ScHfV2P2 (I4mm, no. 107) by PET-OMAD-S (machine-learned potential) -> volume 14.7 Å^3/atom
Rb2H2SSe (Pm, no. 6) by SevenNet-l3i5 (machine-learned potential) -> Hill-averaged shear modulus GH 4.44 GPa, Hill-averaged Young's modulus 11.31 GPa, Hill-averaged Poisson ratio 0.275, longitudinal sound velocity vl (polycrystalline) 2.290 km/s, aggregate shear-wave velocity VS 1.276 km/s, Debye temperature derived from elastic moduli 137.9 K
InGaAl3P5 (Imm2), +1% biaxial strain in the (001) plane by GGA-PBEsol -> volume 21.5 Å^3/atom
In7N3Sb4 (R3, no. 146) by GGA-PBEsol -> DOS near EF (about ±0.4 eV) 0.221 states/eV per atom
ZrGaTl2 (I4/mmm, no. 139) by HSE (remark: without LO-TO splitting) -> maximum zone-center phonon frequency (no LO-TO splitting) 169 cm^-1
HfZr2VN4 (Pmmm) by PBEsol+SOC (remark: doubtful) -> DOS near EF (about ±0.2 eV) 0.484 states/eV per atom, maximum local spin moment 0.001 Bohr magnetons
ordered In0.375Ga0.625P0.25As0.75 (R3m, no. 160) by GW (G₀W₀@r2SCAN) -> calculated band gap 0.79 eV
wurtzite gallium nitride, +3% biaxial strain in the (10-10) plane by PET-MAD-S 1.6 (machine-learned potential) (remark: without LO-TO splitting) -> maximum zone-center phonon frequency (no LO-TO splitting) 631 cm^-1 [measured: unstrained GaN (P63mc): highest zone-centre phonon = 692 cm⁻¹ (300 K, inelastic x-ray scattering)]
ordered In0.8Al0.2As0.6Sb0.4 (R3m, no. 160), -1.5% biaxial strain in the (0001) plane by r²SCAN -> volume 29.3 Å^3/atom
Be2PN3 (Cmc21, no. 36), at 10 GPa by r2SCAN+D4 -> volume 7.4 Å^3/atom
Ti5Ir (Cmmm) by WC -> DOS near EF (about ±0.2 eV) 1.384 states/eV per atom
MgCdZnMoO6 (R3, no. 146) by EV93 (remark: doubtful) -> electron effective mass m* 1.65 m0
CaCoPtO6 (P312, no. 149), on the lattice of CaIrPtO6 by r²SCAN -> calculated band gap 0.00 eV
MgYAl4 (Immm, no. 71) by SevenNet-l3i5 (machine-learned potential) (remark: without LO-TO splitting) -> maximum zone-center phonon frequency (no LO-TO splitting) 345 cm^-1
Be2Cd2ZnTe5 (R3m, no. 160) by GGA-PBEsol -> volume 27.9 Å^3/atom
RuNi2Ge3 (P4/mmm) by AM05 (remark: doubtful: it includes the strain energy of another functional's geometry) -> formation energy per atom -0.20 eV/atom